DFT results

Compound  Symmetry  System  Method  Remark  Result  measured
HF + HCOOH (T = 235 °C, p = 3000 Pa)  -  -  B3LYP-D3(BJ) saddle energies with OrbMol vibrations in Eyring rates  the pressure is the additive's, beside 1,000 Pa of HF  helper's share of the nitride's rate 0.97; log10 of the selectivity for nitride 4.46  -
tetragonal La3Ni4Ge2Si2  I4/mmm  -  r²SCAN+rVV10  -  volume 18.4 Å³/atom  -
orthorhombic ZnGeN2  Pna2_1  -  HSE06+D3  -  calculated least direct gap 3.44 eV; density 6.21 g/cm³; energy above competing phases -225 meV/atom  band gap 3.42 eV (powder)
1.5-micron-thick AlAs with 5E15/cm³ doping  -  -  DFT-PBEsol  -  energy above the binaries 0.0 meV per atom  -
tetragonal LaThNi4  P4/nmm  H(i)  DFT (r2SCAN)  -  binding energy of one added H atom 0.92 eV; volume that one added H atom takes up 7.0 Å³; change of the cell's net moment with one H atom added 0.00 μB  -
cubic Ca3Al2Si3O12  Ia-3d  gap: HSE06, wavelength: 589, thickness: 500  r²SCAN+rVV10 with independent particles and HSE06's gap, where absorption reaches 1 per μm  0.53 eV above the gap  photon energy at which absorption reaches 1 per μm 7.66 eV  -
rhombohedral EuCu4As2  R-3m  -  DFT-PBEsol  -  energy to lift an f electron into the empty bands, in the Hubbard-I limit 0.6 eV  -
orthorhombic PrOs2B2 (111)  Fddd  -  RPBE  on (111), nearest to B and Os  barrier to splitting gaseous N2 in RPBE 0.38 eV; barrier to splitting adsorbed N2 in RPBE 1.43 eV; transition-state energy for splitting N2 in RPBE 0.38 eV; energy of N2's fragments side by side in RPBE -0.89 eV  -
1200 °C-grown Si with 10^16/cm³ In doping  -  -  Ours   (r²SCAN)  -  log10 of the holes per cm³ 15.98; acceptor level 0.0846 eV  -
tetragonal SrNiSn3  I4mm  -  DFT-PBE  -  volume 25.2 Å³/atom  volume 24.44 Å³/atom (diffraction)
GaN: GaN with 3 N removed, in charge state +2, structure 04b09b  -  -  Ours   (PBEsol)  -  energy from the start -0.02 eV  -
trigonal MgAl6SiC4O4  P3m1  -  an optimally tuned hybrid (PBE-based)  -  calculated excess of the least direct gap over the band gap, by the optimally tuned hybrid 0.00 eV; tuned share of exact exchange at short range 26.2 %; spread of the Wannier function that it's tuned on 1.90 Å²  -
orthorhombic ZnTaF7  Imma  -  DFT (r2SCAN)  -  density 4.27 g/cm³; energy above competing phases 33 meV/atom; cohesive energy 4.90 eV/atom  -
LaNi2Ge2  I4/mmm  (103) surface  RPBE  -  adsorption energy of H by RPBE 0.00 eV; adsorption energy of N by RPBE -0.14 eV; adsorption energy of H less that of N by RPBE 0.13 eV  -
brannerite-type MgV2O6  -  -  hybrid DFT (HSE06)  -  calculated least direct gap 4.15 eV  -
Sr3Ge2O7  I4/mmm  -  hybrid DFT (HSE06)  -  calculated band gap 3.38 eV  -
tetragonal Li2URh2  I4/mmm  -  DFT (r2SCAN)  the magnetic order is undecided  largest atomic moment 1.64 μB; magnetisation 0.22 T; size of the spin polarisation at Fermi level 42 %; lead of parallel spins over the best other order 1 meV per magnetic atom  -
cubic Ti7N8  Fm-3m  -  DFT (r2SCAN)  -  volume 9.9 Å³/atom  -
monoclinic Al3BO6  Cm  -  DFT (r2SCAN)  -  magnetic moment 0.00 μB/atom  -
orthorhombic YAlGeO5  Pbam  -  DFT (r2SCAN)  -  formation energy -3.02 eV/atom  -
ZrN metal gate on 1.8 nm of HfO2 over 0.7 nm of SiO2 with 1 titanium atom(s) in the capping plane and with 3 oxygen-plane and 4 contact-plane sites vacant  -  -  DFT-PBE  -  work of separation 8.98 J/m²  -
TiN on nitride planes Al·Al·Al·Al·Al·Al·Al·Al·Ga·Ga·Ga on GaN at −1% strain, In in channel plane 2  -  -  Ours   (LDA)  planes in order from the GaN  sheet density 14.0 10¹²/cm²; mean barrier height 1.99 eV; least buckling of a nitride plane 0.56 Å; depth of the electron gas 3.50 Å; subband splitting 0.929 eV  -
PtTe2  P-3m1  -  r²SCAN+rVV10  -  formation energy -0.43 eV/atom  formation enthalpy -14 kcal/mol (298 K)
CsYO2  P63/mmc  -  r²SCAN+rVV10  -  formation energy -2.97 eV/atom  -
monoclinic Th2TlC2Te2  C2/m  -  r²SCAN+rVV10  -  density 8.56 g/cm³; energy above competing phases 41 meV/atom; cohesive energy 5.89 eV/atom; states at Fermi level 0.23 per eV per atom  -
hexagonal SrRu6P4 (20-21)  P-6m2  -  PET-MAD  -  transition-state energy for splitting N2 by a learned potential, which relaxed the structures -0.25 eV; adsorption energy of whole N2 by a learned potential, which relaxed the structures -1.27 eV; energy of N2's fragments side by side by a learned potential, which relaxed the structures -1.34 eV  -
HfO2: polar orthorhombic HfO2 with 2 Si and 2 H added, and 2 Hf removed, structure 39e713  -  -  Ours   (PBEsol)  -  energy from the start -2.61 eV  -
1.4 µm of Al2Ga2As3P, doped to 1e15 cm⁻³  -  -  golden-rule ionisation rates on PBE orbitals with energies matched to HSE06  -  electrons' ionisation threshold 3.31 eV  -
monoclinic NaInSi2O6  C2/c  -  DFT (r2SCAN)  -  density 4.13 g/cm³; energy above competing phases -30 meV/atom; cohesive energy 5.62 eV/atom  density 4.13 g/cm³ (pyroxene, calculated from X-ray cell)
PbI2  Pnnm  -  hybrid DFT (HSE06)  -  calculated band gap 2.65 eV  PbI2 (P-3m1): band gap 2.4 eV (approximate)
orthorhombic Ge2N2S  Cmc2_1  -  hybrid DFT (HSE06)  -  volume 15.8 Å³/atom  -
rhombohedral Sc2CCl2  R-3m  -  optB88-vdW  -  density 3.18 g/cm³  -